DFT results

Q: What does PET-OMat-S (machine-learned potential) give for Zr2CrFe3 (R-3m) (remark: not the ground state)?
A: The ΔH_f is -0.19 eV atom⁻¹.

Q: What does HSE06 hybrid DFT give for Cu2HgSnSe3Te (Cm) (-1.5% equibiaxial strain in (010), other strain components zero) (remark: doubtful)?
A: The theoretical electronic band gap is 0.39 eV.

Q: What does r²SCAN+D3(BJ)-ATM give for Cs4SiGeS6 (Cm)?
A: The theoretical electronic band gap is 2.95 eV.

Q: What does PET-MAD-S 1.6 (machine-learned potential) give for RbAgSe (P63/mmc)?
A: The lowest zone-centre optic mode frequency (negative when imaginary) is 43.08 cm-1.

Task: estimate the r²SCANh result for Hg2Mg2Se3Te (P-4m2) (+1.6% equibiaxial strain in (100), other strain components zero).
Answer: theoretical E_g^dir 0.959 eV

Task: estimate the HSE06 hybrid DFT result for ScInBiO2 (I4mm) (+1.2% (001) biaxial strain).
Answer: theoretical electronic band gap 0.00 eV

Q: What does GGA-PBEsol give for CsCaBrCl2 (P4/mbm)?
A: The bulk modulus B_0 is 24 GPa.

Q: What does rVV10 give for ZrPtS3Te (P3m1)?
A: The C33 is 42.21 GPa, the C44 is 10.14 GPa and the ν_VRH is 0.278.

Q: What does HSE06 hybrid DFT give for InGa2AlP2As2 (Cm)?
A: The largest normal-mode wavenumber at the simulation cell's Brillouin-zone center is 425.2 cm-1 and the mixing energy relative to In3AlP2As2 and Ga3AlP2As2 in the Cm structure is 14.36 meV/atom.

Q: What does GGA-PBEsol give for InBiO2 (P6_3/mmc) (-3.6% (11-20) biaxial strain) (remark: without LO-TO splitting)?
A: The highest phonon wavenumber at q = 0 (without LO–TO splitting) is 558 cm-1.

Q: What does SevenNet-0 (machine-learned potential) give for zinc germanate (Cmmm)?
A: The ΔH_f is -1.48 eV atom⁻¹.

Q: What does GGA-PBEsol give for RbAgTe (P-6m2)?
A: The average volume per atom is 33.6 Å3/atom.

Task: estimate the PET-OMat-S (machine-learned potential) result for Mg3BN3 (P63/mmc) (-3% biaxial strain in the (0001) plane).
Answer: average volume per atom 12.1 Å3/atom
Experimentally, unstrained Mg3BN3 (P63/mmc) has a volume of 12.46 Å³/atom (diffraction).

Q: What does r2SCAN meta-GGA give for BaCaMo4O8 (Amm2) (+2.4% uniaxial strain along [001]) (remark: without LO-TO splitting)?
A: The highest phonon wavenumber at q = 0 (without LO–TO splitting) is 608 cm-1.

Q: What does GW (G₀W₀@HSE06) give for Sn3P4 (P-43m)?
A: The theoretical electronic band gap is 1.64 eV.

Q: What does GGA-PBEsol give for FrGaO2 (I-42d)?
A: The lowest zone-centre optic mode frequency (negative when imaginary) is 61.19 cm-1, the mean clamped-ion dielectric constant is 3.914, the directionally averaged long-wavelength refractive index is 1.978 and the Δn (n_e − n_o) is -0.019.